DFT results

compound	symmetry	case	method	remark	result	expt.
monoclinic Sr₄S₂BrCl₃	Cm	-	DFT (r2SCAN)	-	heat of formation -2.62 eV per atom	-
YPtSb	F-43m	-	DFT (PBEsol)	-	volume 23.2 A^3/atom	volume 23.05 Å³/atom (diffraction)
LaSc2Si3	P4/mmm	on the lattice of LaSc2Al3	DFT (r2SCAN)	-	calculated VBM–CBM gap 0.00 eV	-
Zr3Ga5	Pmmm	-	DFT (r2SCAN)	without LO-TO splitting	top zone-centre optical mode 245 1/cm	-
monoclinic InGa₅Se₅S	Cm	-	r²SCAN+D3(BJ)	-	lowest optical phonon frequency at Γ (imaginary shown as negative) 55.91 1/cm	-
PbSe2	I4/mcm	-0.75% biaxial strain in the (001) plane	DFT (PBEsol)	without LO-TO splitting	top zone-centre optical mode 259 1/cm	-
tetragonal La₃LuAg₄O₄	I4mm	-	DFT (r2SCAN)	doubtful: the cell and its end members may not have kept one structure	excess enthalpy over a mechanical mixture of P4/nmm LaAgO and P4/nmm LuAgO 10.75 meV per atom	-
rhombohedral RaSrBr₄	R3̄m	-	DSH	-	calculated VBM–CBM gap 6.83 eV	-
Cd4MgSe5	I-4m2	-	DFT (LDA)	-	calculated E_g (direct) 0.697 eV	-
tetragonal Sb₄AlNAs₄	I4̄	-	SG4	-	N(E) within ~0.2 eV of E_F 0.254 states/eV per atom	-
cubic LiZrIrPb	F4̄3m	-	TM	-	volume 17.3 A^3/atom	-
tetragonal CaPtP	I4₁md	-	hybrid DFT (HSE06)	-	N(E) within ~0.2 eV of E_F 0.258 states/eV per atom; modulus of rigidity (Hill average) 42.07 GPa; Hill-averaged Young's modulus 111.6 GPa; elastic stiffness coefficient c11 141.3 GPa; elastic stiffness coefficient c12 67.57 GPa; elastic stiffness coefficient c13 91.35 GPa	-